{"compound": "CuInBi", "space_group": "I4mm", "system": "on the lattice of CuInSn", "method": "LDA", "remark": "doubtful", "density of states within about 0.2 eV of the Fermi energy [states/eV per atom]": 0.399, "Fermi velocity averaged over the Fermi surface [10⁵ m/s]": 9.176}
{"compound": "LaO₆RuSr₂", "space_group": "R3̄", "system": "-1.5% biaxial strain in the (11-20) plane", "method": "PBE", "maximum local spin moment [μ_B]": 1.544, "energy difference ΔE with respect to the unstrained lattice [meV/atom]": 4.274, "average of the two in-plane principal stresses (tension taken as positive) [GPa]": -2.993}
{"compound": "AgLa₃S₇Si", "space_group": "P6₃", "system": "-0.5% biaxial strain in the (0001) plane", "method": "PBE+D3(BJ)", "electron band mass [mₑ]": 0.97}
{"compound": "BrCsGeI₂", "space_group": "Pmmm", "system": "+1% biaxial strain in the (001) plane", "method": "PET-OMAD-S (machine-learned potential)", "remark": "without LO-TO splitting", "highest optical phonon frequency at Γ [cm^-1]": 137}
{"compound": "Hf₂InKSe₆", "space_group": "Amm2", "system": "at 4 GPa", "method": "PBEsol", "remark": "doubtful: the cell's symmetry or starting geometry may have kept it from a lower structure", "unit cell dimension a [angstrom]": 9.879, "unit cell dimension b [angstrom]": 7.473, "lattice constant c [angstrom]": 7.049, "mass density [g/cm^3]": 6.284, "average nearest-neighbor distance [angstrom]": 2.650, "minimum first-shell distance around In [angstrom]": 2.811}
{"compound": "O₄Pb₃Sn", "space_group": "I4mm", "system": "+2.4% biaxial strain in the (001) plane, other dimensions held", "method": "SCAN", "directionally averaged hole effective mass (harmonic mean) [mₑ]": 2.689}
{"compound": "H₂Mg₂O₅Si", "space_group": "Imm2", "system": "+1% biaxial strain in the (001) plane", "method": "SCAN", "directionally averaged hole effective mass (harmonic mean) [mₑ]": 6.431}
{"compound": "Si₄Ti₃V", "space_group": "Pmmm", "method": "MACE-MPA-0 (machine-learned potential)", "V/N [A^3/atom]": 14}
{"compound": "BaCaOSe", "space_group": "P4/mmm", "system": "at 4.5 GPa", "method": "CHGNet 0.3.0 (machine-learned potential)", "V/N [A^3/atom]": 24}
{"compound": "ordered CdS₀.₈Se₀.₂", "space_group": "R3m", "system": "at 4 GPa", "method": "mBJ", "directionally averaged hole effective mass (harmonic mean) [mₑ]": 0.587}
{"compound": "Ge₂O₆SnTi", "space_group": "R3m", "method": "HSE06", "calculated smallest direct gap [eV]": 2.926}
{"compound": "Ge₂NiPt₂", "space_group": "Amm2", "system": "+1% uniaxial strain along [100], other dimensions held", "method": "PBE", "average nearest-neighbor distance [angstrom]": 2.512, "minimum first-shell distance around Ge [angstrom]": 2.467, "maximum first-shell Ge–neighbour separation r_max [angstrom]": 2.738}
{"compound": "titanium nitride", "method": "MEAM (force field)", "V/N [A^3/atom]": 10, "expt.": "volume = 9.51 Å³/atom (diffraction)"}
{"compound": "ordered Sn₀.₅Si₀.₅O₂", "space_group": "Cmmm", "system": "+1% biaxial strain in the (010) plane", "method": "PBEsol", "V/N [A^3/atom]": 10}
{"compound": "Ag2PdPbO4", "space_group": "I-4m2", "system": "at 1.5 GPa", "method": "PBE", "V/N [A^3/atom]": 14}
{"compound": "MoReSSe₃", "space_group": "P3m1", "method": "LDA", "density of states within about 0.2 eV of the Fermi energy [states/eV per atom]": 0.438}